Computed values

r²SCAN run on V4Mo3Mn2 (P-3m1), at 8 GPa finished: volume = 13.0 Å³ per atom
r²SCAN+rVV10 run on Sb4SeS (P-3m1) finished: volume = 27.5 Å³ per atom
OFR2 run on Hf2TlC MAX phase finished: volume = 17.4 Å³ per atom
GGA-PBEsol run on Y2Ru2O7 (Fd-3m), -3% biaxial strain in the (001) plane (remark: doubtful) finished: volume = 11.2 Å³ per atom
mBEEF run on Ca1 Hg1 Si2 Zn1 (I-4m2, #119) finished: volume = 19.8 Å³ per atom
PET-MAD-S 1.6 (machine-learned potential) run on MoPt (Pmma), -1% uniaxial strain along [100] finished: volume = 15.0 Å³ per atom
HSE06+D3 run on C14H12Br4 (P-1, #2), at 1.5 GPa finished: volume = 11.3 Å³ per atom [experiment: C14H12Br4 (P-1) at ambient pressure: volume 12.28 Å³/atom (100 K, diffraction)]
SevenNet-0 (machine-learned potential) run on La2 Ni9 Y1 (R-3m, #166) finished: volume = 15.0 Å³ per atom
r²SCAN+D3(BJ) run on C8H6Se2 (P21/c, #14) finished: volume = 12.0 Å³ per atom
SCAN+rVV10 run on CaTiIrAl (P4/nmm), -0.5% biaxial strain in the (110) plane finished: volume = 16.8 Å³ per atom
GGA-PBEsol run on Ga5 Mo1 Ni1 Ti1 (Pmm2, #25) finished: volume = 14.4 Å³ per atom
r²SCAN run on PdRuF6 (P312) finished: volume = 12.7 Å³ per atom